crystal & symmetry & case & expt. & theory & remark & atomic volume [Å^3/atom] \\
\hline
hexagonal TiSiC2 & P63mc & - & - & DFT-PBE & - & 11.9 \\
trigonal Te & P3121 & - & volume = 34.00 Å³/atom (diffraction) & DFT (LDA) & - & 31.4 \\
B1 HfC & - & (001) plane strained biaxially by +1% & - & PET-OMAD-S (machine-learned potential) & - & 12.5 \\
monoclinic ordered GeS0.5Te0.5 & Cm & (100) plane strained biaxially by -2.25% & - & DFT (LDA) & - & 21.8 \\
tetragonal Cs2AgBiBr6 & P4/mmm & P4/mmm ordering, 67% unlike pairs & - & DFT-PBE & - & 38.4 \\
TaVC2 & P-6m2 & - & - & MACE-MPA-0 (machine-learned potential) & - & 12.1 \\
rutile TiO2 & - & uniaxial strain ∥ [100]: +1% & unstrained TiO2 (P42/mnm): volume = 10.41 Å³/atom (diffraction) & DFT-PBE & - & 10.7 \\
trigonal GeSn2 & P-3m1 & - & - & DFT-PBE & - & 32.1 \\
GeSi3O8 & C2 & +1.2% uniaxial strain along [010] & - & DFT-PBEsol & - & 15.0 \\
hexagonal CoSb6S2 & P-62m & - & - & DFT (r2SCAN) & - & 24.0 \\
AgCuTa2S6 & Cmmm & - & - & PET-MAD-S 1.6 (machine-learned potential) & - & 20.0 \\
rhombohedral HfTa3O8 & R-3 & at a pressure of 1.5 GPa & - & DFT-PBE & - & 10.9 \\
rhombohedral Mg2AsBr & R3m & at a pressure of 8 GPa & - & DFT-PBE & - & 23.8 \\
rhombohedral ordered In1.5Ga0.5O3 & R3 & - & - & MACE-MPA-0 (machine-learned potential) & - & 12.3 \\
cubic ordered SrHf0.5Zr0.5O3 & Fm-3m & at a pressure of 10 GPa & - & PET-OMAD-S+D3(BJ) (machine-learned potential) & - & 13.0 \\
cubic FeNi2 & Fd-3m & - & - & DFT-PBE & - & 11.7 \\
rhombohedral CoNiSi4 & R-3m & uniaxial strain ∥ [0001]: +1.5% & - & GFN1-xTB (tight binding) & - & 14.3 \\
Cd2SeTe & P-4m2 & - & - & DFT-PBEsol & - & 30.8 \\
monoclinic EuHoFeGe2 & C2/m & - & - & PBE+U & - & 21.9 \\
RuAl2 & I4/mmm & - & - & TPSS & - & 13.8 \\
AsFeO3 & R3m & - & - & DFT-PBE & - & 13.4 \\
cubic Co22TlC6 & Fm-3m & - & - & DFT-PBE & - & 9.8 \\
trigonal ordered Sn0.25Ge0.625Si0.125 & P3m1 & uniaxial strain ∥ [0001]: +1.5% & - & DFT-PBEsol & - & 25.5 \\
TiSiO4 & P-421m & - & - & rigid-ion Morse (force field) & - & 9.4 \\
hexagonal TlIn2 & P6/mmm & - & - & DFT-PBEsol & - & 27.1 \\
orthorhombic BN & Fmm2 & uniaxial strain ∥ [010]: -3% & unstrained BN (F-43m): volume = 5.91 Å³/atom (diffraction) & GFN1-xTB (tight binding) & - & 9.0 \\
tetragonal ordered Ge0.2Sn0.8S & I4/mmm & - & - & DFT-PBE & - & 24.7 \\
tetragonal La3Hg & I4/mmm & - & - & DFT-PBEsol & - & 29.5 \\
ZnCdSe2 & P3m1 & +3.6% biaxial strain in the (0001) plane & - & DFT-PBE & - & 27.8 \\
orthorhombic Nb3VO8 & Cmmm & - & - & DFT (r2SCAN) & not the ground state & 11.5 \\
cubic Co3NiSi8 & Pm-3m & uniaxial strain ∥ [001]: +1.6% & - & DFT-PBE & - & 13.0 \\
orthorhombic KLuHf2Se6 & Amm2 & - & - & DFT-PBEsol & - & 27.9 \\